Simulation summary

Within DFT (r2SCAN), LaN2SeTa [P4mm] (remark: without LO-TO splitting) is found to have a highest phonon wavenumber at q = 0 (without LO–TO splitting) of 581 1/cm.
BaNa2Y [P4/mmm] was studied in HSE03 (remark: doubtful: it relaxed to a cell whose proportions differ from the given one's by over 8%; without LO-TO splitting), where its highest phonon wavenumber at q = 0 (without LO–TO splitting) equals 150 1/cm.
SnSeS4 [P2/m] (at 8 GPa) was studied in optB88-vdW (remark: without LO-TO splitting), where its highest phonon wavenumber at q = 0 (without LO–TO splitting) equals 341 1/cm.
Within DFT (LDA), molybdenum diphosphide (MoP2) [Cmc21] (under biaxial strain of +2% in the (100) plane) (remark: without LO-TO splitting) is found to have a highest phonon wavenumber at q = 0 (without LO–TO splitting) of 509 1/cm.
AlFeO2Sr6 [Fm-3m] (-0.5% axial strain in the [111] direction) was studied in DFT (PBEsol) (remark: without LO-TO splitting), where its highest phonon wavenumber at q = 0 (without LO–TO splitting) equals 303 1/cm.
Within DFT (LDA), BAl3P3Sb [Pmm2] (remark: without LO-TO splitting) is found to have a highest phonon wavenumber at q = 0 (without LO–TO splitting) of 556 1/cm.
Within PET-OMat-S (machine-learned potential), In4GaAsSb4 [Imm2] (remark: without LO-TO splitting) is found to have a highest phonon wavenumber at q = 0 (without LO–TO splitting) of 196 1/cm.
Cd4Zn3S5Te2 [R3m] was studied in PET-MAD-S 1.6 (machine-learned potential) (remark: without LO-TO splitting), where its highest phonon wavenumber at q = 0 (without LO–TO splitting) equals 323 1/cm.
Within DFT (PBEsol), WPt2 [Immm] (at 8 GPa) (remark: without LO-TO splitting) is found to have a highest phonon wavenumber at q = 0 (without LO–TO splitting) of 199 1/cm.
niobium(II) sulfide (NbS) [P-6m2] was studied in DFT (r2SCAN) (remark: without LO-TO splitting), where its highest phonon wavenumber at q = 0 (without LO–TO splitting) equals 365 1/cm.
Within DFT (r2SCAN), AsGa2In2Sb3 [P3m1] (under biaxial strain of +3% in the (0001) plane) (remark: without LO-TO splitting) is found to have a highest phonon wavenumber at q = 0 (without LO–TO splitting) of 211 1/cm.
BeHg2Se5Zn2 [I-4m2] was studied in PET-OMAD-S (machine-learned potential) (remark: without LO-TO splitting), where its highest phonon wavenumber at q = 0 (without LO–TO splitting) equals 473 1/cm.
Within DFT (r2SCAN), YMoGa [P4/nmm] (remark: without LO-TO splitting) is found to have a highest phonon wavenumber at q = 0 (without LO–TO splitting) of 245 1/cm.
Within MACE-MPA-0 (machine-learned potential), Sr3Sc2Ag2O5Se2 [I4/mmm] (remark: without LO-TO splitting) is found to have a highest phonon wavenumber at q = 0 (without LO–TO splitting) of 702 1/cm.
Within rVV10, InS [R3m] (remark: without LO-TO splitting) is found to have a highest phonon wavenumber at q = 0 (without LO–TO splitting) of 277 1/cm. Experimentally, InS (Pnnm) has a highest zone-centre phonon of 317.6 cm⁻¹ (single crystal, 300 K, Raman scattering).
AgCuIn2Te4 [I-42m] was studied in N12 (remark: without LO-TO splitting), where its highest phonon wavenumber at q = 0 (without LO–TO splitting) equals 171 1/cm.
Within DFT (r2SCAN), Ba2O6SnTi [Fm-3m] (remark: without LO-TO splitting) is found to have a highest phonon wavenumber at q = 0 (without LO–TO splitting) of 755 1/cm.
antiperovskite tetramanganese nitride (under 3 GPa) was studied in hybrid DFT (HSE06) (remark: without LO-TO splitting), where its highest phonon wavenumber at q = 0 (without LO–TO splitting) equals 580 1/cm.
Ag2Al2La [I4/mmm] (under biaxial strain of +0.75% in the (110) plane) was studied in hybrid DFT (HSE06) (remark: without LO-TO splitting), where its highest phonon wavenumber at q = 0 (without LO–TO splitting) equals 332 1/cm.
Within DFT (PBEsol), Ca2NbO6Sc [R-3] (remark: without LO-TO splitting) is found to have a highest phonon wavenumber at q = 0 (without LO–TO splitting) of 802 1/cm.
Within DFT (PBEsol), In7As2Sb5 [R3m] (-1.5% uniaxial strain along [11-20]) (remark: without LO-TO splitting) is found to have a highest phonon wavenumber at q = 0 (without LO–TO splitting) of 204 1/cm.
NiSn [P213] was studied in DFT (PBEsol) (remark: without LO-TO splitting), where its highest phonon wavenumber at q = 0 (without LO–TO splitting) equals 195 1/cm.
Within DFT (r2SCAN), rock-salt lead(II) selenide (under biaxial strain of -2.4% in the (110) plane) (remark: without LO-TO splitting) is found to have a highest phonon wavenumber at q = 0 (without LO–TO splitting) of 67 1/cm. Measurements on unstrained PbSe (Fm-3m) find a zone-centre TO phonon of 44 cm⁻¹ (300 K).
Sr2IrPtIn4 [Amm2] was studied in DFT (PBEsol) (remark: without LO-TO splitting), where its highest phonon wavenumber at q = 0 (without LO–TO splitting) equals 158 1/cm.